Compound; Space group; System; Functional; Average volume per atom [Å3/atom]; observed
trigonal Ge2Ga2S5; P-3m1; -; LDA; 18.2; -
monoclinic PdPtSi2; P21/m; -; r2SCAN; 14.9; -
orthorhombic Ni2CoFe; Pmma; -; PET-OMat-S (machine-learned potential); 11.0; -
cubic lanthanum aluminate; Pm-3m; -0.8% [111] uniaxial strain; PBE; 11.1; unstrained LaAlO3 (Pm-3m): volume 11.08 Å³/atom (diffraction)
w-indium nitride; -; -; PBEsol; 15.4; volume 15.39 Å³/atom (diffraction)
B2 MnNi; Pm-3m; at a pressure of 8 GPa; MEAM (force field); 11.1; MnNi (Pm-3m) at ambient pressure: volume 13.23 Å³/atom (diffraction)
rock-salt lithium chloride; Fm-3m; ε_biax = +4.5% in the (110) plane; MACE-MPA-0 (machine-learned potential); 18.5; unstrained LiCl (Fm-3m): volume 17.00 Å³/atom (diffraction)
rhombohedral ordered Sn0.2Si0.8C; R3m; ε_biax = -1.5% in the (10-10) plane; PBEsol; 11.1; -
orthorhombic Hf4Ti4CN7; Amm2; -; PBEsol; 10.6; -
rock-salt silver chloride; -; -; r²SCAN+D4; 20.9; volume 21.33 Å³/atom (diffraction)
orthorhombic Zn2NiLa; Cmmm; -; PBEsol; 18.7; -
trigonal B3N2Sb; P3m1; -; PBEsol; 9.9; -
rhombohedral Al2YSc2N5; R-3m; -; PET-MAD-S 1.6+D3(BJ) (machine-learned potential); 10.6; -
hexagonal B2NSb; P-6m2; -; rVV10; 16.3; -
trigonal zinc germanium nitride (ZnGeN2); P3m1; -; PBEsol; 11.6; ZnGeN2 (Pna21): volume 11.40 Å³/atom (diffraction)
orthorhombic ordered Cd0.25Zn0.75S0.5Te0.5; Cmm2; -; Stillinger-Weber (force field); 25.3; -